Calculated properties

## Ir-Sn compound IrSn4 (space group #125), (100)-oriented surface, 12.7 Å thick film
HSE06 results
calculated energy gap: 0.00 eV
lab value: bulk IrSn4 (I41/acd): band gap 0 eV (a metal, no gap)